Computed values

* HfPd<sub>3</sub> (space group Pm-3m, no. 221): vdW-DF-cx V/N 15.6 Å^3/atom [measured: HfPd3 (P63/mmc): volume = 15.57 Å³/atom (diffraction)]